crystal  space group  system  method  result  experimental value
CuZnO2  I-42d  -  SevenNet-0 (machine-learned potential)  cell volume per atom 12.1 Å^3/atom  -
hcp elemental cadmium  -  under 2 GPa pressure  DFT-PBEsol  minimum optical phonon frequency ω_min at the Γ point (imaginary modes negative) 41.11 cm^-1  -
AgPb3  Pm-3m  -  DFT-PBEsol  cell volume per atom 26.5 Å^3/atom  -
cubic strontium difluoride  Fm-3m  under biaxial strain of -0.8% in the (001) plane  PBE+D3(BJ)  theoretical band-gap energy 6.98 eV  -
rutile germanium oxide  -  +1.5% biaxial strain parallel to (001), zero out-of-plane strain  PW91  theoretical smallest valence-to-conduction band gap at the same k-point 1.269 eV  unstrained GeO2 (rutile, P42/mnm): band gap 4.6 eV (single crystal, spectroscopic ellipsometry)
wurtzite ZnO  P63mc  -  DFT-PBEsol  B0 146 GPa  bulk modulus 143 GPa
NaCl-type cadmium(II) telluride  -  -  DFT-PBEsol  average DOS within approximately ±0.2 eV of the Fermi level 0.441 states/eV per atom; ⟨vF⟩ 6.047 10⁵ m/s; energy difference ΔE with respect to the wurtzite phase 111.2 meV per atom  -
aluminium  I4/mmm  -  DFT-PBE  average DOS within approximately ±0.4 eV of the Fermi level 0.386 states/eV per atom  -
CaCu5  P6/mmm  -  DFT (LDA)  minimum optical phonon frequency ω_min at the Γ point (imaginary modes negative) 103.7 cm^-1  -
boron nitride  F-43m  -  SevenNet-0 (machine-learned potential)  B0 374 GPa  bulk modulus 382 GPa (zincblende, angle-dispersive XRD)
rock-salt yttrium monosulphide  Fm-3m  under 1 GPa pressure  DFT-r2SCAN  cell volume per atom 20.9 Å^3/atom  YS (Fm-3m) at ambient pressure: volume 20.65 Å³/atom (diffraction)
TaRuN  P4/nmm  -  PET-OMat-S (machine-learned potential)  cell volume per atom 12.2 Å^3/atom  -